compound & space group & measured & functional & highest magnetic moment on any atom [Bohr magnetons] & μ_0M_s [T] & E(lowest non-FM order) − E(FM) [meV per magnetic atom] \\
\hline
CsFeO2 (cesium iron oxide) & I-42d & CsFeO2 (Pbca): ordered moment = 3.9 μB (for Fe, neutron powder diffraction) & r²SCAN+U & 3.67 & 0.00 & -344 \\
InCrS2 (indium chromium sulfide) & Cm & - & r²SCAN+rVV10 & 2.70 & 0.00 & -18.7 \\